DFT results

formula & symmetry & system & lab value & method & remark & average volume per atom [Å³/atom] \\
\hline
WTa$_{3}$O$_{8}$ & Pmmm, #47 & - & - & PET-MAD-S 1.6 (machine-learned potential) & - & 11.5 \\
simple cubic Bi & - & - & Bi (R-3m): volume 35.39 Å³/atom (diffraction) & vdW-DF & - & 37.5 \\
Al$_{3}$P$_{2}$As & P3m1, #156 & - & - & PBE+D3 & - & 21.4 \\
CrZrCN & R3m, #160 & - & - & PBEsol & not the ground state & 10.4 \\
Li$_{4}$TiO$_{4}$ & Cmcm, #63 & - & - & rigid-ion Morse (force field) & - & 10.1 \\
Pb$_{3}$CdSeTe$_{3}$ & Pmmm, #47 & uniaxially strained by -1.2% along [010] & - & LDA & - & 29.1 \\
Hf3ZrO8 & Immm & - & - & MACE-MPA-0 (machine-learned potential) & - & 12.9 \\
HfSnGeSiO8 & P2 & - & - & MACE-MPA-0 (machine-learned potential) & - & 10.3 \\
Ta3Ge4Si2 & C2 & - & - & rev-vdW-DF2 & - & 15.9 \\
ordered NiGe$_{0.5}$Si$_{0.5}$ & Pmn2$_{1}$, #31 & (010)-plane biaxial strain: +1% & - & vdW-DF-C09 & - & 12.8 \\
HfTi2NbN4 & Pmm2 & at 6 GPa & - & PBEsol & - & 10.0 \\
MgCd$_{2}$Se$_{3}$ & P2$_{1}$, #4 & uniaxially strained by -1% along [010] & - & r²SCAN & - & 27.9 \\
Sr$_{3}$Ti$_{2}$SnO$_{9}$ & P4/mmm, #123 & uniaxially strained by +2.4% along [100] & - & MACE-MPA-0 (machine-learned potential) & - & 13.0 \\
Ca$_{6}$BiSiN$_{2}$ & Fm-3m, #225 & - & - & PBEsol & - & 22.0 \\
TiTa$_{2}$NbO$_{8}$ & Immm, #71 & under an applied pressure of 6 GPa & - & MACE-MPA-0 (machine-learned potential) & - & 11.5 \\
SnGe2O3 & I4/mmm & - & - & PBEsol & - & 17.0 \\
Ag$_{6}$ZnIn & P4/mmm, #123 & uniaxially strained by -0.8% along [100] & - & PBE & - & 18.0 \\
YLuAl2O6 & P-3m1, trigonal & (0001) plane strained biaxially by +1.6% & - & MACE-MPA-0+D3(BJ) (machine-learned potential) & - & 11.7 \\
ZrMoN2 & P4/mmm & - & - & MACE-MPA-0 (machine-learned potential) & - & 11.3 \\
CsLaS$_{2}$ & R-3m, #166 & (0001)-plane biaxial strain: +2% & - & PBE & - & 33.9 \\
perovskite cesium cadmium fluoride & - & - & - & PBE & - & 18.9 \\
AgCuF$_{4}$ & P2$_{1}$/c, #14 & - & - & PBEsol+D3 & doubtful: it relaxed to a cell whose proportions differ from the given one's by over 8% & 11.4 \\
ordered Ta$_{0.25}$Nb$_{0.75}$Bi & Pmm2, #25 & - & - & PET-MAD-S 1.6+D3(BJ) (machine-learned potential) & - & 22.6 \\
ordered Sn$_{0.5}$Ge$_{0.5}$Se$_{0.75}$Te$_{0.25}$ & P4/mmm, #123 & under an applied pressure of 0.5 GPa & - & LDA & - & 24.5 \\
Co$_{2}$Te$_{2}$O$_{9}$ & Fdd2, #43 & - & - & PBE+U & - & 11.8 \\
Na2TiMoO6 & R3 & - & - & PET-OMAD-S (machine-learned potential) & - & 11.3 \\
HfSi$_{2}$O$_{6}$ & C2, #5 & - & - & PW91 & - & 16.2 \\
BN & P-6m2, #187 & - & BN (F-43m): volume 5.91 Å³/atom (diffraction) & GFN1-xTB (tight binding) & - & 9.3 \\
Cs$_{4}$PtPd & R-3m, #166 & - & - & PET-OMat-S (machine-learned potential) & - & 48.7 \\
GeBi3SbTe7 & P3m1 & - & - & rev-vdW-DF2 & - & 34.0 \\
Na$_{2}$NbNO$_{6}$ & R32, #155 & - & - & revPBE & - & 17.1 \\
SbSBr & Pnma & +1.5% biaxial strain in the (001) plane & unstrained SbSBr (Pnma): volume 26.01 Å³/atom (diffraction) & PET-OMAD-S+D3(BJ) (machine-learned potential) & - & 24.4 \\